Q: What does Stillinger-Weber (force field) give for HgZnSTe (space group R3m) (at 4 GPa) (remark: without LO-TO splitting)?
A: The highest Γ-point phonon frequency is 418 cm⁻¹.

Q: What does DFT-PBEsol give for rhombohedral COY$_{2}$ (space group R$\bar{3}$m) (remark: without LO-TO splitting)?
A: The highest Γ-point phonon frequency is 563 cm⁻¹.

Q: What does MACE-MPA-0+D3(BJ) (machine-learned potential) give for SnMoS4 (space group P-6m2) (remark: without LO-TO splitting)?
A: The highest Γ-point phonon frequency is 425 cm⁻¹.

Task: estimate the DFT (LDA) result for orthorhombic GeSeSnTe (space group Pmm2) (+0.75% biaxial strain in the (001) plane) (remark: without LO-TO splitting).
Answer: highest Γ-point phonon frequency 161 cm⁻¹

Q: What does PET-OMat-S (machine-learned potential) give for PbSi5C2Ge4 (space group Cm) (remark: without LO-TO splitting)?
A: The highest Γ-point phonon frequency is 727 cm⁻¹.

Task: estimate the DFT-PBE result for trigonal Cu$_{2}$GaInO$_{4}$ (space group P$\bar{3}$m1) (+2.4% biaxial strain in the (10-10) plane) (remark: without LO-TO splitting).
Answer: highest Γ-point phonon frequency 641 cm⁻¹

Q: What does PET-OMAD-S+D3(BJ) (machine-learned potential) give for cubic InN (space group F$\bar{4}$3m) (-4.5% biaxial strain in the (001) plane) (remark: without LO-TO splitting)?
A: The highest Γ-point phonon frequency is 527 cm⁻¹.
As measured, InN (F-43m) has a highest zone-centre phonon of 457 cm⁻¹ (film, Raman scattering).

Task: estimate the rev-vdW-DF2 result for h-BN (space group P6$_{3}$/mmc) (+1.6% uniaxial strain along [11-20], other dimensions held) (remark: without LO-TO splitting).
Answer: highest Γ-point phonon frequency 1313 cm⁻¹
When unstrained BN (hexagonal layered (h-BN), P63/mmc) is measured, the highest zone-centre phonon is 1365 cm⁻¹ (powder, Raman spectroscopy).

Task: estimate the PET-OMat-S (machine-learned potential) result for Mg2SSe (space group R-3m) (remark: without LO-TO splitting).
Answer: highest Γ-point phonon frequency 337 cm⁻¹

Task: estimate the PBE+D3(BJ) result for orthorhombic BiI$_{2}$S$_{2}$Sb (space group Pmn2$_{1}$) (+1.5% uniaxial strain along [100], other dimensions held) (remark: without LO-TO splitting).
Answer: highest Γ-point phonon frequency 310 cm⁻¹

Task: estimate the MACE-MPA-0+D3(BJ) (machine-learned potential) result for hexagonal ordered Hg$_{0.5}$Zn$_{0.5}$Se (space group P6$_{3}$mc) (remark: without LO-TO splitting).
Answer: highest Γ-point phonon frequency 222 cm⁻¹

Q: What does DFT-PBEsol give for orthorhombic GeO$_{4}$Ti (space group Cmmm) (remark: without LO-TO splitting)?
A: The highest Γ-point phonon frequency is 799 cm⁻¹.

Q: What does DFT-PBE give for tetragonal CoGa$_{2}$ (space group P4/mmm) (remark: without LO-TO splitting)?
A: The highest Γ-point phonon frequency is 245 cm⁻¹.

Task: estimate the SevenNet-0+D3(BJ) (machine-learned potential) result for LiBiO3 (space group R-3) (remark: without LO-TO splitting).
Answer: highest Γ-point phonon frequency 538 cm⁻¹

Task: estimate the MACE-MPA-0 (machine-learned potential) result for hexagonal BiNi$_{2}$Sn (space group P$\bar{6}$m2) (remark: without LO-TO splitting).
Answer: highest Γ-point phonon frequency 207 cm⁻¹

Task: estimate the DFT-r2SCAN result for β-N$_{4}$Sn$_{3}$ (space group P6$_{3}$/m) (remark: without LO-TO splitting).
Answer: highest Γ-point phonon frequency 777 cm⁻¹

Q: What does MACE-MPA-0 (machine-learned potential) give for rhombohedral ordered Hg$_{0.5}$Zn$_{0.5}$Te (space group R3m) (+1.2% biaxial strain in the (11-20) plane) (remark: without LO-TO splitting)?
A: The highest Γ-point phonon frequency is 151 cm⁻¹.

Task: estimate the PET-OMat-S (machine-learned potential) result for tetragonal GeO$_{8}$SiSn$_{2}$ (space group P$\bar{4}$m2) (remark: without LO-TO splitting).
Answer: highest Γ-point phonon frequency 1076 cm⁻¹

Task: estimate the DFT-PBEsol result for cubic CMg$_{3}$Te (space group Pm$\bar{3}$m) (-1.2% biaxial strain in the (001) plane) (remark: without LO-TO splitting).
Answer: highest Γ-point phonon frequency 554 cm⁻¹

Task: estimate the PET-OMat-S (machine-learned potential) result for monoclinic Ag$_{6}$CrGeS$_{8}$ (space group Pm) (remark: without LO-TO splitting).
Answer: highest Γ-point phonon frequency 457 cm⁻¹

Q: What does MEAM (force field) give for hexagonal AlTi (space group P$\bar{6}$m2) (at 12 GPa) (remark: without LO-TO splitting)?
A: The highest Γ-point phonon frequency is 493 cm⁻¹.

Task: estimate the MACE-MPA-0 (machine-learned potential) result for PbZnSeTe (space group P3m1) (remark: without LO-TO splitting).
Answer: highest Γ-point phonon frequency 183 cm⁻¹

Q: What does rVV10 give for GeBi2Sb2Te7 (space group P-3m1) (remark: without LO-TO splitting)?
A: The highest Γ-point phonon frequency is 154 cm⁻¹.

Task: estimate the DFT-PBE result for a two-dimensional crystal of Sb$_{2}$Te$_{3}$ (+1.5% biaxial strain in its plane) (remark: without LO-TO splitting).
Answer: highest Γ-point phonon frequency 164 cm⁻¹